Compound & Method & Mean atomic volume [A^3/atom] & lab value \\
\hline
413 MAX phase AlTi$_{4}$N$_{3}$ & r²SCAN & 11.3 & volume = 11.33 Å³/atom (diffraction) \\